Simulation summary

At the DFT-r2SCAN level, GeSi3O8 (Cmmm, no. 65) shows a lattice parameter a of 5.972 angstrom, a cell parameter along the b axis of 6.018 angstrom and a c-axis lattice parameter of 5.455 angstrom.
According to PBEsol+D3(BJ), Mg3Zn2CdS3Se3 (P31m, no. 157) (remark: doubtful: it includes the strain energy of another functional's geometry) has a mixing enthalpy with respect to P3m1 MgCdSSe and P3m1 MgZnSSe of -5.369 meV per atom.
At the rev-vdW-DF2 level, a C(N) center (site 1 of 2) in boron nitride (P-6m2, no. 187) (substitution level 1/18) shows an energy of substitution of 4.42 eV.
According to DFT (LDA), a sheet of graphite (C) (P63/mmc) (1 layer) has a work function φ of 4.49 eV. In experiments on C (bilayer graphene on H-terminated SiC, P63/mmc), the work function is 4.92 eV (few layers, 2 layers, frequency-modulated Kelvin probe force microscopy).
According to DFT-r2SCAN, the TiMoAl4 (001) surface (C2/m, no. 12) (thickness t = 18.1 Å) has a surface energy per unit area of 1.79 J/m2.
According to SCAN, the indium monoselenide (010) surface (Pnnm, no. 58) (thickness t = 16.7 Å) (remark: doubtful: it includes the strain energy of another functional's geometry) has a surface energy per unit area of 0.79 J/m2.
According to DFT-PBEsol, a Sb(Se) center in a sheet of Sn2PtS4Se2 (substitution level 1/6) (remark: doubtful) has a work function φ of 5.76 eV.
According to DFT (LDA), FeB-type titanium monosilicide (remark: doubtful: it includes the strain energy of another functional's geometry) has an enthalpy of formation of -0.84 eV atom⁻¹. Measurements on it find a formation enthalpy of -39.2 kcal/mol (298 K).
At the DFT-PBEsol level, a neutral Si interstitial in Ge4Si (Imma) (30-atom cell) shows a theoretical energy gap between occupied and unoccupied states of 0.000 eV.
According to DFT-PBEsol, MgSn2Br6 (P-31m, no. 162) has a volume of 30.6 Å³/atom.
According to DFT-PBEsol, a neutral Ga vacancy (site 4 of 6) in Ga6PAs2Sb3 (Pm) (24-atom cell, from the pure elements) (remark: doubtful) has a formation energy E_f of 2.81 eV.
At the MACE-MPA-0 (machine-learned potential) level, a neutral Vac(O) center (site 1 of 3) in RuIr3O8 (Cmmm, no. 65) (24-atom cell, μ_i = μ_i(pure element)) shows a formation energy E_f of 3.84 eV.
According to DFT-PBEsol, a neutral H(i) center in zinc-blende cadmium sulfide (F-43m, no. 216) (32-site supercell) has a maximum atomic displacement in the host lattice of 0.462 angstrom.
According to DFT (LDA), the C2Si (11-20) surface (P3m1, no. 156) (thickness t = 4.4 Å) (remark: doubtful: it includes the strain energy of another functional's geometry) has a surface energy per unit area of 2.37 J/m2.
At the DFT-r2SCAN level, Zn substituting for In in InBP2 (P3m1) (1 in 9) shows a lattice parameter a of 3.602 angstrom, a c-axis lattice parameter of 6.296 angstrom, an average nearest-neighbor distance at the 4-coordinate dopant site of 2.307 angstrom and a change in cell volume per atom of -2.478 %.
According to DFT (LDA), the (11-20) surface of K4ZnP2 (R-3m) (14.1 Å film) (remark: doubtful: it includes the strain energy of another functional's geometry) has a surface energy per unit area of 0.36 J/m2.